Computed values

YCuIn2 (Cmcm); r2SCAN+rVV10; G-modulus 42 GPa; Young's modulus E 108 GPa
tetradymite (Bi2Te2S) (R-3m), temperature: 600, carriers: holes, doping: 19; DFT-r2SCAN; calculated E_gap with SO coupling 0.18 eV; vs expt.: Bi2Te2S (R-3m): band gap = 0.22 eV (polycrystal, from the Seebeck coefficient against temperature)
ScHf2Sb (P42/mmc); DFT-PBEsol; formation energy per atom -0.36 eV per atom
NaBaLaWO6 (Pnnn); DFT-HSE06; calculated band gap 4.07 eV
Ba3Sn5 (Cmcm); linear response in PBEsol; electron-phonon coupling strength 0.47
ZrRh (Cmcm); DFT-r2SCAN; formation energy per atom -0.85 eV per atom
Ba5Ga2Bi (I4/mcm); DFT-r2SCAN; B0 22 GPa
Ag2MgGeS4 (I-4); ensemble Monte Carlo (on r2SCAN's valleys corrected by HSE06); average electron velocity over the first 50 nm at 100 kV/cm 1.91 10⁷ cm/s; electron drift velocity under an applied field of 100 kV/cm 1.43 10⁷ cm/s